Computed values

| Compound | Symmetry | Case | observed | Method | Result |
|---|---|---|---|---|---|
| Na₅TlFeO₄ | No. 9 | - | - | PBE+U | length of lattice vector a 7.953 Å; unit-cell edge length b 14.06 Å; lattice parameter c 6.062 Å; β (conventional cell) 93.60 deg |
| K₂NaTa₃O₉ | No. 164 | - | - | PBEsol | length of lattice vector a 5.625 Å; lattice parameter c 6.885 Å; theoretical density 6.936 g/cc; avg. NN distance rNN 2.151 Å |
| C12H4N4S3 | Pna21 | at 3 GPa | C12H4N4S3 (Pna21): a = 7.227, b = 18.902, c = 8.36 Å (173 K, diffraction, on the paper's own axes) | r²SCAN+D3(BJ) | length of lattice vector a 6.608 Å; unit-cell edge length b 18.18 Å; lattice parameter c 8.130 Å; theoretical density 2.042 g/cc; avg. NN distance rNN 1.300 Å; shortest bond length from S to its first coordination sphere 1.604 Å |
| Co₂RhNi₂Al₅ | No. 38 | +1% biaxial strain in the (010) plane | - | r2SCAN | length of lattice vector a 2.875 Å; unit-cell edge length b 4.061 Å; lattice parameter c 20.66 Å; theoretical density 6.516 g/cc; avg. NN distance rNN 2.476 Å; shortest bond length from Rh to its first coordination sphere 2.488 Å |
| orthorhombic TiNiSi | No. 62 | - | a = 6.139 Å (powder, Guinier X-ray diffraction, on the paper's own axes) | r2SCAN | length of lattice vector a 6.131 Å; unit-cell edge length b 3.643 Å; lattice parameter c 6.970 Å; theoretical density 5.745 g/cc; avg. NN distance rNN 2.385 Å; shortest bond length from Ti to its first coordination sphere 2.574 Å |
| FePtNi₄ | No. 65 | +4.5% biaxial strain in the (100) plane | - | r2SCAN | length of lattice vector a 3.422 Å; unit-cell edge length b 11.15 Å; lattice parameter c 3.796 Å; theoretical density 11.14 g/cc; avg. NN distance rNN 2.489 Å; shortest bond length from Ni to its first coordination sphere 2.409 Å |
| NbV2P | Cmcm | - | - | r2SCAN | length of lattice vector a 3.300 Å; unit-cell edge length b 9.224 Å; lattice parameter c 7.354 Å; theoretical density 6.698 g/cc; avg. NN distance rNN 2.416 Å |
| ZnHg₄Se₂Te₃ | No. 12 | - | - | r2SCAN | length of lattice vector a 13.81 Å; unit-cell edge length b 4.165 Å; lattice parameter c 10.27 Å; theoretical density 9.068 g/cc; avg. NN distance rNN 2.821 Å; β (conventional cell) 119.2 deg |
| Cs₂PbCrCl₆ | No. 225 | no spin | - | PBEsol | length of lattice vector a 10.36 Å; theoretical density 4.412 g/cc; avg. NN distance rNN 2.664 Å |
| TaNb₂Ni₂Al₇ | No. 8 | +2% biaxial strain in the (100) plane | - | r2SCAN | length of lattice vector a 13.39 Å; unit-cell edge length b 5.503 Å; lattice parameter c 5.034 Å; theoretical density 6.042 g/cc; avg. NN distance rNN 2.648 Å; shortest bond length from Al to its first coordination sphere 2.587 Å |
| TiWPt₂Al₄ | No. 25 | -2% biaxial strain in the (001) plane | - | r2SCAN | length of lattice vector a 3.786 Å; unit-cell edge length b 3.936 Å; lattice parameter c 7.951 Å; theoretical density 10.23 g/cc; avg. NN distance rNN 2.650 Å; shortest bond length from Pt to its first coordination sphere 2.603 Å |
| germanium diselenide | No. 122 | at 6 GPa | GeSe2 (I-42d) at ambient pressure: a = 5.731, c = 9.691 Å (powder X-ray diffraction); GeSe2 (amorphous) at ambient pressure: density = 4.22 g/cm³ | HSE06 | length of lattice vector a 5.273 Å; lattice parameter c 9.974 Å; theoretical density 5.521 g/cc; avg. NN distance rNN 2.338 Å; shortest bond length from Se to its first coordination sphere 2.338 Å; d_max from Se to its first coordination shell 2.338 Å |